formula & space group & experimental value & functional & calculated minimum direct band gap [eV] \\
\hline
orthorhombic magnesium silicon nitride & Pna21 & MgSiN2 (Pna21): smallest direct gap 6.35 eV (film, optical transmittance) & HSE06 & 5.980 \\
Ca2SrSb2 & P-3m1 & - & WC & 1.683 \\